Simulation summary

fluorite-type AuIn₂, uniaxial ε_[111] = +1.6%, ε_⊥ = 0
functional: DFT-HSE06
remark: without LO-TO splitting
highest phonon wavenumber at q = 0 (without LO–TO splitting): 114 cm^-1

scheelite-type LuVO4 (I41/a), +1.2% biaxial strain in the (110) plane
functional: DFT-r2SCAN
remark: without LO-TO splitting
highest phonon wavenumber at q = 0 (without LO–TO splitting): 842 cm^-1
experiment: unstrained LuVO4 (I41/a): highest zone-centre phonon = 830 cm⁻¹ (Raman)

trigonal ZrSi₂O₆ (P3̄1m, trigonal)
functional: rigid-ion Morse (force field)
remark: without LO-TO splitting
highest phonon wavenumber at q = 0 (without LO–TO splitting): 967 cm^-1

trigonal Pt₂ZnGa₂ (P3̄m1, trigonal)
functional: DFT-HSE06
remark: without LO-TO splitting
highest phonon wavenumber at q = 0 (without LO–TO splitting): 227 cm^-1

trigonal TiSi₅C₆ (P3m1, trigonal)
functional: PET-OMat-S (machine-learned potential)
remark: without LO-TO splitting
highest phonon wavenumber at q = 0 (without LO–TO splitting): 883 cm^-1

tetragonal RhPt₃ (P4/mmm, tetragonal)
functional: PET-OMAD-S (machine-learned potential)
remark: without LO-TO splitting
highest phonon wavenumber at q = 0 (without LO–TO splitting): 217 cm^-1

RuCu2Al2 (P3m1)
functional: PET-MAD-S 1.6 (machine-learned potential)
remark: without LO-TO splitting
highest phonon wavenumber at q = 0 (without LO–TO splitting): 381 cm^-1

NbWRhCu (Pmm2)
functional: DFT-PBEsol
remark: without LO-TO splitting
highest phonon wavenumber at q = 0 (without LO–TO splitting): 241 cm^-1

monoclinic MoP₂ (C2/m, monoclinic), ε_biax = +3% in the (001) plane, all other strains zero
functional: DFT-r2SCAN
remark: without LO-TO splitting
highest phonon wavenumber at q = 0 (without LO–TO splitting): 412 cm^-1

tetragonal WZnAl₂ (I4̄m2, tetragonal), ε_biax = +2% in the (001) plane, all other strains zero
functional: DFT-HSE06
remark: without LO-TO splitting
highest phonon wavenumber at q = 0 (without LO–TO splitting): 327 cm^-1

hexagonal Ti₄ZnInC₂ (P6̄m2, hexagonal)
functional: DFT-HSE06
remark: without LO-TO splitting
highest phonon wavenumber at q = 0 (without LO–TO splitting): 653 cm^-1

Na3Ag3Sb2 (R-3m), +2% uniaxial strain along [0001]
functional: DFT-PBEsol
remark: without LO-TO splitting
highest phonon wavenumber at q = 0 (without LO–TO splitting): 223 cm^-1

D1a WNi₄
functional: DFT-HSE06
remark: without LO-TO splitting
highest phonon wavenumber at q = 0 (without LO–TO splitting): 272 cm^-1

trigonal ZnS (P3m1, trigonal)
functional: DFT-r2SCAN
remark: without LO-TO splitting
highest phonon wavenumber at q = 0 (without LO–TO splitting): 342 cm^-1
experiment: ZnS (F-43m): highest zone-centre phonon = 277 cm⁻¹ (Raman scattering at room temperature)

rhombohedral Ge₂Si₃C₂ (R3m, rhombohedral), at a pressure of 4 GPa
functional: DFT-PBEsol
remark: without LO-TO splitting
highest phonon wavenumber at q = 0 (without LO–TO splitting): 790 cm^-1

rhombohedral ordered Mg₀.₂Cd₀.₄Zn₀.₄O (R3m, rhombohedral)
functional: SevenNet-0+D3(BJ) (machine-learned potential)
remark: without LO-TO splitting
highest phonon wavenumber at q = 0 (without LO–TO splitting): 574 cm^-1

tetragonal Sr₄ZnO₅ (I4, tetragonal)
functional: MACE-MPA-0 (machine-learned potential)
remark: without LO-TO splitting
highest phonon wavenumber at q = 0 (without LO–TO splitting): 385 cm^-1

rhombohedral ordered Sn₀.₁₈₇₅Si₀.₃₁₂₅Ge₀.₅ (R3m, rhombohedral)
functional: DFT-r2SCAN
remark: without LO-TO splitting
highest phonon wavenumber at q = 0 (without LO–TO splitting): 397 cm^-1

orthorhombic CoGe₂ (Cmce, orthorhombic), under biaxial strain of +0.75% in the (001) plane
functional: PET-OMat-S (machine-learned potential)
remark: without LO-TO splitting
highest phonon wavenumber at q = 0 (without LO–TO splitting): 268 cm^-1

orthorhombic ordered Cd₀.₂₅Hg₀.₂₅Zn₀.₅S (Amm2, orthorhombic)
functional: Stillinger-Weber (force field)
remark: without LO-TO splitting
highest phonon wavenumber at q = 0 (without LO–TO splitting): 446 cm^-1

orthorhombic AuC₂N₃ (Cmcm, orthorhombic), under biaxial strain of -2.4% in the (001) plane
functional: HSE06+D3
remark: without LO-TO splitting
highest phonon wavenumber at q = 0 (without LO–TO splitting): 2527 cm^-1

orthorhombic Sc₂HfN (Immm, orthorhombic), under biaxial strain of +2.4% in the (001) plane
functional: DFT-r2SCAN
remark: without LO-TO splitting
highest phonon wavenumber at q = 0 (without LO–TO splitting): 488 cm^-1

tetragonal Ag₂ZnTiTe₄ (I4̄, tetragonal)
functional: DFT-PBEsol
remark: without LO-TO splitting
highest phonon wavenumber at q = 0 (without LO–TO splitting): 273 cm^-1

SnGe3C2 (P3m1), at 7.5 GPa
functional: DFT-r2SCAN
remark: without LO-TO splitting
highest phonon wavenumber at q = 0 (without LO–TO splitting): 694 cm^-1